Calculated properties

Task: estimate the HISS result for B3Si [No. 74].
Answer: theoretical widest gap near the Fermi level 2.511 eV and theoretical gap between filled and empty levels 2.511 eV
Experiment gives it a band gap of 2.0 eV (diffuse reflectance).

Q: What does r2SCAN give for nitrogen substituting for oxygen (N_{O}) (2-fold site) in clinopyroxene InNaGe2O6 (1 in 24)?
A: The substitution energy is 4.7 eV.

Task: estimate the PET-MAD-S 1.6 (machine-learned potential) result for ordered InP0.4As0.6 [No. 5].
Answer: energy of formation -0.4 eV per atom

Task: estimate the r2SCAN+SOC result for a neutral zinc-site vacancy (V_{Zn}) (site 2 of 2) in ordered Hg0.6Zn0.4Se [No. 8] (30-atom cell, from the pure elements) (remark: doubtful: it includes the strain energy of another functional's geometry).
Answer: defect formation energy 3.0 eV

Task: estimate the r2SCAN+D3(BJ) result for the neutral hydrogen interstitial (H_{i}) in Ti4La3O12 [No. 38] (38-atom cell, from the pure elements).
Answer: defect formation energy 0.5 eV

Q: What does LDA give for a (10-10)-oriented Zn2AgAu2Sr surface [No. 164] (15.4 Å film)?
A: The work function is 4.4 eV.

Task: estimate the HSE06 result for a neutral native potassium interstitial (K_{i}) in AgKC2 [No. 123] (32-atom cell, from the pure elements) (remark: doubtful: it includes the strain energy of another functional's geometry).
Answer: defect formation energy 0.5 eV

Q: What does r2SCAN give for a (110)-oriented Sn6CuAu3Pd2 surface [No. 12] (12.3 Å film)?
A: The mean distance to the nearest neighbour is 2.688 Å, the distance between the film's outermost nuclei is 11.39 Å and the shortest distance between two atoms is 2.639 Å.